DFT results

We ran PBEsol on a free-standing 2D crystal of GaOCl (gallium oxychloride) and found that its average in-plane Young's modulus of the sheet is 99.43 N/m.

We ran LDA on Ni4Al2BiSb in Pm, #6 (+1% uniaxial strain along [001]) and found that its cell parameter a is 5.198 angstrom, its b-axis lattice constant is 3.835 angstrom, its c-axis lattice parameter is 5.814 angstrom, its D_calc is 8.876 g/cc, its average nearest-neighbor distance is 2.451 angstrom and its minimum first-shell coordination distance d_min of Ni is 2.383 angstrom.

When FeAs in P63/mmc is calculated with PBEsol, the average volume per atom is 13.6 A^3/atom. In the lab, FeAs (Pnma) shows a volume of 13.81 Å³/atom (diffraction).

We ran PBEsol on In4NSb3 in P-4m2, #115 and found that its cell parameter a is 4.332 angstrom, its c-axis lattice parameter is 12.22 angstrom, its D_calc is 6.072 g/cc and its average nearest-neighbor distance is 2.606 angstrom.

We ran PBE+D3(BJ) on SiSSe in P3m1, #156 (+2.25% shear strain between [1-100] and [0001]) and found that its calculated minimum direct band gap is 1.438 eV.

We ran SevenNet-l3i5+D3(BJ) (machine-learned potential) on Ba3HfTi2O9 in P4mm (-3.6% biaxial strain in the (001) plane) (remark: doubtful) and found that its E_strain is 30.71 meV atom⁻¹ and its mean biaxial stress (tension positive) is -8.901 GPa.

When AuLiBrI in P3m1, #156 is calculated with LDA, the hole effective mass (harmonic mean over directions) is 0.581 m0.

When TiMoN2 in P-6, #174 (+2% uniaxial strain along [11-20]) is calculated with PBE (remark: doubtful), the D(E) averaged from about 0.4 eV below to about 0.4 eV above EF is 0.244 states/eV per atom.

We ran LDA on W3TiS3Se5 in P3m1, #156 and found that its D(E) averaged from about 0.4 eV below to about 0.4 eV above EF is 0.183 states/eV per atom.

We ran PBE on LiC in Immm (+2% biaxial strain in the (010) plane) and found that its average volume per atom is 12.4 A^3/atom. In experiments on unstrained LiC (Immm), the volume is 11.99 Å³/atom (diffraction).

We ran SevenNet-0 (machine-learned potential) on 10H-silicon carbide in P3m1, #156 (+2% uniaxial strain along [0001]) and found that its average volume per atom is 10.6 A^3/atom. Experiment gives unstrained SiC (P3m1) a volume of 10.34 Å³/atom (diffraction).

When AuInCl4 in C2/m, #12 is calculated with PBE+D3(BJ), the average volume per atom is 25.7 A^3/atom.